Ta1 Te4 W1 [P-6m2] / rev-vdW-DF2 (remark: without LO-TO splitting) / highest zone-center phonon frequency: 228 cm-1
Ge1 Ti1 [F-43m] / MS2 (remark: without LO-TO splitting) / highest zone-center phonon frequency: 283 cm-1
Al1 Ga1 N2 [R3m] / GGA-PBE (remark: without LO-TO splitting) / highest zone-center phonon frequency: 691 cm-1
cubic KCdF3 [Pm-3m] / PBEsol+D3(BJ) (remark: without LO-TO splitting) / highest zone-center phonon frequency: 459 cm-1
PdF2-type magnesium fluoride / GGA-PBEsol (remark: without LO-TO splitting) / highest zone-center phonon frequency: 459 cm-1; vs observed: MgF2 (P42/mnm): highest zone-centre phonon 515 cm⁻¹ (polarized Raman scattering at room temperature)
Mo1 O5 W1 [I4mm] / MACE-MPA-0 (machine-learned potential) (remark: without LO-TO splitting) / highest zone-center phonon frequency: 908 cm-1
Ag2 Bi1 Ni6 Sb1 [Pmm2] / MACE-MPA-0 (machine-learned potential) (remark: without LO-TO splitting) / highest zone-center phonon frequency: 268 cm-1
Pt1 S4 Ti1 [P2/m] / SevenNet-l3i5+D3(BJ) (machine-learned potential) (remark: without LO-TO splitting) / highest zone-center phonon frequency: 333 cm-1
WMo [Cmmm], +1% biaxial strain in the (010) plane / EAM (force field) (remark: without LO-TO splitting) / highest zone-center phonon frequency: 258 cm-1
H1 I3 K4 [P4/mmm] / GGA-PBEsol (remark: without LO-TO splitting) / highest zone-center phonon frequency: 495 cm-1
HfTaN2 [P-6m2], at 6 GPa / SevenNet-0 (machine-learned potential) (remark: without LO-TO splitting) / highest zone-center phonon frequency: 658 cm-1
Si3 Sn1 [P-4m2] / GGA-PBEsol (remark: without LO-TO splitting) / highest zone-center phonon frequency: 454 cm-1
As1 Be2 K2 Sb1 [P-6m2] / GGA-PBEsol (remark: without LO-TO splitting) / highest zone-center phonon frequency: 586 cm-1
Ga1 Ge1 In1 O4 [R3m] / SevenNet-0 (machine-learned potential) (remark: without LO-TO splitting) / highest zone-center phonon frequency: 615 cm-1
CuAu-ordered Ga$_2$PAs [P-4m2], -2% (001) biaxial strain / SevenNet-0 (machine-learned potential) (remark: without LO-TO splitting) / highest zone-center phonon frequency: 326 cm-1
cubic perovskite strontium titanium oxide / r²SCAN (remark: without LO-TO splitting) / highest zone-center phonon frequency: 540 cm-1; vs observed: highest zone-centre phonon 546.1 cm⁻¹ (cubic perovskite, single crystal, 300 K, FTIR reflectivity)
Co1 Ga2 [P4/mmm] / PET-OMat-S (machine-learned potential) (remark: without LO-TO splitting) / highest zone-center phonon frequency: 231 cm-1
In1 Sb1 Se2 Te1 [R3m], at the lattice parameters of BiSbSe$_2$Te / PET-OMat-S+D3(BJ) (machine-learned potential) (remark: without LO-TO splitting) / highest zone-center phonon frequency: 180 cm-1
La2 O7 Ta1 Y1 [Cmmm] / MACE-MPA-0 (machine-learned potential) (remark: without LO-TO splitting) / highest zone-center phonon frequency: 696 cm-1
Cd1 Cu1 S2 [P3m1] / AM05 (remark: without LO-TO splitting) / highest zone-center phonon frequency: 317 cm-1
Mg2 Si2 Zn1 [P2/c] / PET-OMAD-S (machine-learned potential) (remark: without LO-TO splitting) / highest zone-center phonon frequency: 389 cm-1
Cd1 Hg1 S1 Te1 [Pmm2] / Stillinger-Weber (force field) (remark: without LO-TO splitting) / highest zone-center phonon frequency: 348 cm-1
B2 AgLa / GGA-PBE (remark: without LO-TO splitting) / highest zone-center phonon frequency: 95 cm-1
2H-tungsten diselenide / PET-OMat-S+D3(BJ) (machine-learned potential) (remark: without LO-TO splitting) / highest zone-center phonon frequency: 305 cm-1; vs observed: highest zone-centre phonon 310 cm⁻¹ (resonant Raman scattering)
Fe1 Ga2 Te4 [P-42m] / SevenNet-0 (machine-learned potential) (remark: not the ground state; without LO-TO splitting) / highest zone-center phonon frequency: 214 cm-1
Ca2ZrTiO6 [P4mm] / SevenNet-0 (machine-learned potential) (remark: doubtful: it relaxed to a cell whose proportions differ from the given one's by over 8%; without LO-TO splitting) / highest zone-center phonon frequency: 783 cm-1
O6 Sn1 Sr2 Ti1 [P4/mmm], at the lattice parameters of Ba$_2$TiSnO$_6$ / rigid-ion Morse (force field) (remark: without LO-TO splitting) / highest zone-center phonon frequency: 723 cm-1
Ga2 Se1 Te1, nanosheet / PET-OMat-S+D3(BJ) (machine-learned potential) (remark: without LO-TO splitting) / highest zone-center phonon frequency: 288 cm-1
C3 Si5 [P-43m] / GGA-PBE (remark: without LO-TO splitting) / highest zone-center phonon frequency: 647 cm-1
I1 Mn3 N1 Sn2 [R3m] / SevenNet-l3i5 (machine-learned potential) (remark: doubtful: it relaxed to a cell whose proportions differ from the given one's by over 8%; without LO-TO splitting) / highest zone-center phonon frequency: 780 cm-1
ε-FeSi [P213] / DFT-LDA (remark: without LO-TO splitting) / highest zone-center phonon frequency: 487 cm-1; vs observed: highest zone-centre phonon 466 cm⁻¹ (cubic, single crystal, 20 K, infrared reflectivity with Kramers-Kronig analysis)
Pb$_2$ScNbO$_6$ (lead scandium niobate) [Pmm2] / MACE-MPA-0 (machine-learned potential) (remark: without LO-TO splitting) / highest zone-center phonon frequency: 708 cm-1